Computed values

Within GGA-PBEsol, hexagonal PtAuGa in P6_3/mmc, #194 is found to have a formation energy per atom of -0.26 eV atom⁻¹.
Within r²SCAN, orthorhombic ordered GaP0.25As0.25Sb0.5 in Pmm2, #25 (+1.5% uniaxial strain along [010]) is found to have an energy difference ΔE with respect to the unstrained lattice of 1.827 meV atom⁻¹ and a σ_uniaxial (tensile > 0) of 1.552 GPa.
Within r²SCAN, tetragonal Ti2Li in I4/mmm, #139 (on the lattice of Ti2Ag) is found to have a lowest ω_opt(Γ) (< 0 if imaginary) of 236.1 1/cm.
Within GGA-PBEsol, Zn5S2Se2Te in R3m is found to have a formation energy per atom of -0.64 eV atom⁻¹.
When unstrained BaNiO3 (P63mc) is measured, the volume is 13.20 Å³/atom (diffraction). hexagonal BaNiO3 in P6_3mc, #186 (-1.5% uniaxial strain along [11-20]) was studied in optB88-vdW (remark: doubtful), where its mean atomic volume equals 13.3 Å³/atom.
Within GGA-PBEsol, tetragonal Ag4Au4Ge in I4/mmm, #139 is found to have a bulk modulus of 135 GPa.
Within r²SCAN, triclinic MnCr2S4 in P-1, #2 (remark: doubtful) is found to have a formation energy per atom of -1.10 eV atom⁻¹.
Within r²SCAN, triclinic ordered BaSb1.5As0.5Bi in P1, #1 is found to have a computed band-gap energy of 0.15 eV.
orthorhombic PdNi2AgSn2 in Cmmm, #65 (+2.4% biaxial strain in the (100) plane) was studied in optB88-vdW, where its mean atomic volume equals 19.3 Å³/atom.
ScHAt2 in P63/mmc was studied in rVV10, where its mean atomic volume equals 26.1 Å³/atom.
orthorhombic Hf2AlSiGe in Imm2, #44 was studied in HSE, where its formation energy per atom equals -0.62 eV atom⁻¹.
tetragonal Y2RuSi in P4/mmm, #123 was studied in revTPSS, where its density of states N(E) averaged over approximately EF ± 0.2 eV equals 0.448 states/eV per atom and its ⟨vF⟩ equals 5.448 10⁵ m/s.
Within rVV10, trigonal Tl3Ga3S3Te2Se in P31m, #157 is found to have a formation energy per atom of -0.26 eV atom⁻¹.
Within GGA-PBEsol, tetragonal BaMgBiF in P4/nmm, #129 is found to have a G_VRH of 23.52 GPa, a Hill-averaged Young's modulus of 58.84 GPa, an elastic tensor component C11 of 83.76 GPa, an elastic tensor component C12 of 18.26 GPa and an elastic tensor component C13 of 28.86 GPa.
Within r²SCAN, VWCN in P3m1 (+1.6% uniaxial strain along [11-20]) is found to have a mean atomic volume of 9.7 Å³/atom.
Within BEEF-vdW, orthorhombic Al5N2As3 in Imm2, #44 is found to have a mean atomic volume of 17.3 Å³/atom.
Within GGA-PBEsol, brownmillerite Sr2In2O5 in Ima2 (-1.6% uniaxial strain along [100]) (remark: without LO-TO splitting) is found to have a highest-frequency Γ mode without LO–TO splitting of 653 1/cm.
rhombohedral BaSnF6 in R-3m, #166 was studied in GGA-PBEsol (remark: without LO-TO splitting), where its highest-frequency Γ mode without LO–TO splitting equals 565 1/cm.
Rb2KTeH in P4/mmm was studied in HSE, where its unit-cell parameter a equals 5.592 Å, its c equals 5.466 Å, its crystal density equals 3.289 g/cm^3 and its average nearest-neighbor distance ⟨dNN⟩ equals 2.994 Å.
Within GGA-PBEsol, AgSn2Br5 in C2/c (remark: without LO-TO splitting) is found to have a highest-frequency Γ mode without LO–TO splitting of 149 1/cm.
monoclinic ZrSnS4 in P2/m, #10 was studied in r2SCAN+D3(BJ), where its lowest ω_opt(Γ) (< 0 if imaginary) equals 45.18 1/cm.
Within r²SCAN, chalcopyrite AgAlSe2 is found to have a bulk modulus of 60 GPa.
rhombohedral Sr2Rh3Zn in R-3m, #166 was studied in SG4, where its density of states N(E) averaged over approximately EF ± 0.4 eV equals 0.920 states/eV per atom.
Within AM05, orthorhombic Si3C in Pmn2_1, #31 (-1.5% biaxial strain in the (100) plane) is found to have a mean atomic volume of 14.3 Å³/atom.